DFT results

We ran Stillinger-Weber (force field) on 10H-ZnS (P63mc) (-1% uniaxial strain along [1-100]) and found that its strain energy Es is 0.401 meV atom⁻¹ and its σ (uniaxial, tension positive) is -0.661 GPa.
We ran CHGNet 0.3.0 (machine-learned potential) on NaSbTe2 (R-3m) (+1.2% uniaxial strain along [0001]) (remark: without LO-TO splitting) and found that its ω_max(Γ) is 90 1/cm.
When willemite-II silicon nitride (I-43d) (ε_biax = -3% in the (110) plane) is calculated with PET-OMAD-S+D3(BJ) (machine-learned potential), the strain energy Es is 30.71 meV atom⁻¹ and the direction-averaged in-plane stress σip (positive for tension) is -17.99 GPa.
When alpha-quartz silicon dioxide (ε_biax = +2.4% in the (0001) plane) is calculated with Tersoff (force field), the atomic volume is 14.0 Å³/atom. In the lab, unstrained SiO2 (P3121) shows a volume of 12.62 Å³/atom (diffraction).
When Mo2W2Te5SSe2 (Cm) (ε_biax = +2.4% in the (100) plane) is calculated with r2SCAN+rVV10, the cell length a is 27.97 Å, the lattice constant b is 3.514 Å, the lattice constant c is 6.079 Å, the ρ_calc is 7.899 g/cm^3, the average distance from each atom to its closest neighbor is 2.598 Å and the shortest Te–X distance (X in the first shell) is 2.720 Å.
We ran DFT (LDA) on intermetallic NbMnCoIn (F-43m) (remark: doubtful: it includes the strain energy of another functional's geometry) and found that its formation enthalpy is -0.02 eV atom⁻¹.
We ran DFT (PBE) on ordered AlP0.75As0.25 (Amm2) and found that its average electron effective mass is 0.30 m₀.
When gallium bismuthide (GaBi) (P63/mmc) is calculated with DFT (PBEsol), the formation enthalpy is 0.11 eV atom⁻¹.
When AlAgSSe (R3m) (ε_biax = +1.5% in the (0001) plane) is calculated with r2SCAN+D3(BJ) (remark: doubtful: the gap is so narrow that the bands may be crossed or inverted), the theoretical smallest direct gap is 0.035 eV.
When Pb3HfTiO7 (I4mm) is calculated with DFT (PBEsol), the atomic volume is 14.1 Å³/atom.
When ordered Sn0.5Si0.5O2 (Pmn21) (ε_biax = +0.75% in the (100) plane) is calculated with HSE06@PBE, the theoretical smallest direct gap is 3.763 eV.
We ran DFT (PBE) on SnHf2SiO8 (Cmm2) and found that its ρ_calc is 7.656 g/cm^3, its average distance from each atom to its closest neighbor is 1.931 Å, its cell length a is 6.615 Å, its lattice constant b is 6.661 Å, its lattice constant c is 6.219 Å and its average Sn-site bond length (6 nearest neighbors) is 2.093 Å.
When InGaSe3 (P63/mmc) is calculated with DFT (PBEsol), the min. optical phonon freq. at Γ (imag. as negative) is -118.5 1/cm.
We ran DFT (LDA) on Au4NCl (I-4m2) and found that its density of states within about 0.2 eV of the Fermi energy is 0.200 states/eV per atom.
When LaYAl2O6 (lanthanum yttrium aluminum oxide) (Imm2) is calculated with DFT (PBE), the average electron effective mass is 0.83 m₀.
We ran DFT (PBE) on rock-salt lead(II) telluride (Fm-3m) and found that its cell length a is 6.554 Å, its ρ_calc is 7.898 g/cm^3, its average distance from each atom to its closest neighbor is 3.277 Å and its shortest distance between lead and a neighbouring atom is 3.277 Å. Measurements on it find a = 6.462 Å (298 K) and a density of 8.16 g/cm³ (given as specific gravity).